DFT results

According to BLYP, InGaZnO4 (R3m, #160) (-3% isotropic strain within the (11-20) plane) (remark: doubtful) has a hole mass (harmonic mean over directions) of 1.053 m_e.
According to PBEsol+D3, CH6N4O4 (P21/c, #14) (4 GPa) (remark: doubtful) has a hole mass (harmonic mean over directions) of 1.843 m_e.
According to DFT-LDA, Ce2HfO6 (P-3m1, #164) (under uniaxial strain of -2% in the [0001] direction) has a hole mass (harmonic mean over directions) of 1.635 m_e, an energy relative to the unstrained cell of 3.219 meV/atom and a uniaxial stress, positive in tension of -4.137 GPa.
At the HSE06 hybrid DFT level, Sr2Sc2O5 (P4/mmm, #123) (remark: doubtful) shows a hole mass (harmonic mean over directions) of 1.125 m_e.
At the WC level, Bi2CN2O2 (P-3m1, #164) shows a hole mass (harmonic mean over directions) of 0.977 m_e.
According to r²SCAN+rVV10, Sn4Se5S3 (Pm, #6) has a hole mass (harmonic mean over directions) of 0.595 m_e.
According to r²SCAN+rVV10, YInPt2O7 (Imma, #74) has a hole mass (harmonic mean over directions) of 1.524 m_e.
At the rSCAN level, Ti2HgBr4 (C2/m, #12) (remark: doubtful: the gap is so narrow that the bands may be inverted) shows a hole mass (harmonic mean over directions) of 1.309 m_e.
According to PBEsol+D3(BJ), Na4HgP2 (R-3m) has a hole mass (harmonic mean over directions) of 0.731 m_e.
At the r²SCAN+D3(BJ) level, C8H18N2Se4 (C2/m, #12) shows a hole mass (harmonic mean over directions) of 2.330 m_e.
According to TASK, K2CuAuI6 (I4/mmm) has a hole mass (harmonic mean over directions) of 0.356 m_e.
According to MS-B86bl, WSBr2I2 (P1, #1) has a hole mass (harmonic mean over directions) of 5.702 m_e.
At the r²SCAN+D3(BJ) level, C14H10Br2 (P21/c) (at 1.5 GPa) shows a hole mass (harmonic mean over directions) of 4.575 m_e.
According to r2SCAN meta-GGA, SrZrIrAl (F-43m, #216) has a hole mass (harmonic mean over directions) of 0.365 m_e, a shear modulus (Hill average) of 20.58 GPa, a Young's modulus (Hill average) of 58.23 GPa, an elastic constant C11 of 170.8 GPa and an elastic constant C12 of 84.97 GPa.
According to r2SCAN meta-GGA, 2H-WSe2 has a hole mass (harmonic mean over directions) of 0.842 m_e. Measurements on WSe2 (monolayer, P63/mmc) find a hole mass of 0.45 m_e (monolayer, temperature dependence of Shubnikov-de Haas oscillation amplitude).
According to r²SCAN+D3(BJ), Bi2AsSe2 (C2/m, #12) (remark: doubtful: the gap is so narrow that the bands may be inverted) has a hole mass (harmonic mean over directions) of 0.300 m_e.
At the PBEsol+D3 level, InGa7Se7S (P3m1) (at 6 GPa) shows a hole mass (harmonic mean over directions) of 0.222 m_e.
At the r2SCAN meta-GGA level, SrO (P63/mmc) (+1% biaxial strain in the (11-20) plane) shows a hole mass (harmonic mean over directions) of 0.848 m_e, a median energy of the optical transitions of 8.898 eV, an energy relative to the unstrained cell of 1.856 meV/atom and a mean in-plane stress, positive in tension of 1.938 GPa.
According to DFT (PBEsol), Al4As3Sb (R3m, #160) (under uniaxial strain of -1% in the [0001] direction) has a hole mass (harmonic mean over directions) of 0.253 m_e, an energy relative to the unstrained cell of 0.904 meV/atom and a uniaxial stress, positive in tension of -1.149 GPa.
At the HLE16 level, BaAl2SnO6 (R-3, #148) (remark: doubtful) shows a hole mass (harmonic mean over directions) of 2.606 m_e.
At the r2SCAN meta-GGA level, BaCaGeS4 (P21/m, #11) (under uniaxial strain of -3% in the [100] direction) shows a hole mass (harmonic mean over directions) of 0.794 m_e, an energy relative to the unstrained cell of 4.013 meV/atom and a uniaxial stress, positive in tension of -1.565 GPa.
At the DFT (PBEsol) level, Zr3TiO8 (P-43m, #215) (7.5 GPa) shows a hole mass (harmonic mean over directions) of 2.194 m_e.
At the r²SCAN+D3(BJ) level, C6H4BrNO (P21) (at 2 GPa) (remark: doubtful) shows a hole mass (harmonic mean over directions) of 4.254 m_e.
According to vdW-DF2, Sr2ScNbO6 (P4/mcc, #124) (remark: doubtful) has a hole mass (harmonic mean over directions) of 0.833 m_e.